Simulation summary

We ran DFT-PBE on fluorite-type cobalt disilicide (biaxially strained by +2.4% in the (001) plane, cell otherwise fixed) and found that its mean density of states in a window of roughly ±0.2 eV centred on EF is 0.375 states/eV per atom, its Fermi velocity averaged over the Fermi surface is 6.998 10⁵ m/s, its strain energy is 16.41 meV/atom and its mean in-plane stress σ∥ (positive = tensile) is 8.163 GPa. When SnSiO4 (C2, #5) ((100) in-plane biaxial strain of +3%) is calculated with DFT-PBEsol, the computed minimum direct band gap is 2.736 eV. We ran DFT-PBE on GeSiO4 (Cc, #9) ((001) in-plane biaxial strain of -0.8%) and found that its CBM effective mass is 0.56 m0. When SnGe (Pmma) (+0.75% shear strain between [100] and [010]) is calculated with PBE+D3(BJ), the lowest zone-center optical phonon frequency (negative if imaginary) is 44.68 cm⁻¹. We ran MACE-MPA-0 (machine-learned potential) on Al2AsP (P-4m2, #115) (uniaxial strain ∥ [110]: -1%) and found that its V/N is 21.9 Å³ per atom. When LaY4As5 (R-3m, #166) is calculated with SevenNet-0 (machine-learned potential), the G_Hill is 33.08 GPa, the Hill Young's modulus EH is 85.93 GPa, the single-crystal elastic constant C11 is 112.3 GPa, the single-crystal elastic constant C12 is 45.71 GPa, the single-crystal elastic constant C13 is 54.97 GPa and the single-crystal elastic constant C33 is 105.4 GPa. In experiments on CuAl2 (I4/mcm), the volume is 14.96 Å³/atom (diffraction). When copper dialuminide (CuAl2) (I4/mmm, #139) is calculated with DFT-PBEsol, the V/N is 14.3 Å³ per atom. When TiV3O8 (P2/m, #10) is calculated with DFT-PBEsol, the net magnetization is 0.25 μB per atom. We ran DFT-PBEsol on LaAg2 (P6/mmm, #191) (lattice fixed to that of LaZn2) and found that its mean density of states in a window of roughly ±0.2 eV centred on EF is 0.805 states/eV per atom and its Fermi velocity averaged over the Fermi surface is 4.271 10⁵ m/s. We ran SevenNet-0 (machine-learned potential) on In2GaAlO6 (R3, #146) (remark: without LO-TO splitting) and found that its highest phonon wavenumber at q = 0 (without LO–TO splitting) is 625 cm⁻¹. Measurements on TiZn3 (Pm-3m) find a = 3.94 Å (L1_2). When L12 TiZn3 (Pm-3m, #221) is calculated with DFT-PBE, the a-axis length is 3.924 Å, the calculated density is 6.708 g/cm3 and the avg. NN distance rNN is 2.774 Å. When WCo2 (P-3m1, #164) (lattice fixed to that of WMo2) is calculated with DFT-PBE, the net magnetization is 0.95 μB per atom. Experimentally, NaPb3 (Pm-3m) has a volume of 28.93 Å³/atom (diffraction). We ran MACE-MPA-0 (machine-learned potential) on Cu3Au-type NaPb3 and found that its V/N is 29.8 Å³ per atom. We ran DFT-PBE on Ti2NbCN2 (P3m1) and found that its calculated density is 6.208 g/cm3, its avg. NN distance rNN is 2.144 Å, its a-axis length is 3.064 Å, its unit-cell edge length c is 7.521 Å and its average Nb-site bond length (6 nearest neighbors) is 2.212 Å. When Zr2HfCN2 (I4/mmm, #139) is calculated with DFT-PBE, the V/N is 12.3 Å³ per atom. We ran DFT-PBEsol on Ag4VO4 (I-4, #82) ((100) in-plane biaxial strain of +1%) and found that its V/N is 14.4 Å³ per atom.